r²SCAN run on Ga36ON36 (Cm, No. 8), without spin polarization finished: mean atomic volume = 11.4 A^3/atom
r²SCAN run on urusovite (CuAlO(AsO4)) finished: mean atomic volume = 13.0 A^3/atom; vs measured: volume = 12.97 Å³/atom (diffraction)
r2SCAN+U run on Sr8O7(O2) (Immm, No. 71), without spin polarization finished: mean atomic volume = 17.0 A^3/atom
r²SCAN run on φ-AgIn2 finished: mean atomic volume = 22.4 A^3/atom; vs measured: volume = 22.17 Å³/atom (diffraction)
r2SCAN+rVV10 run on Ba2GeSe4 (P21/m, No. 11) finished: mean atomic volume = 30.8 A^3/atom; vs measured: volume = 30.72 Å³/atom (diffraction)
r²SCAN run on TaNb4B4 (I4/m, No. 87) finished: mean atomic volume = 13.3 A^3/atom
HSE06+D3 run on MgTeO4 (P2/c, No. 13) finished: mean atomic volume = 10.7 A^3/atom
r2SCAN+D4 run on Ge8Te7Se (R3m, No. 160) finished: mean atomic volume = 27.5 A^3/atom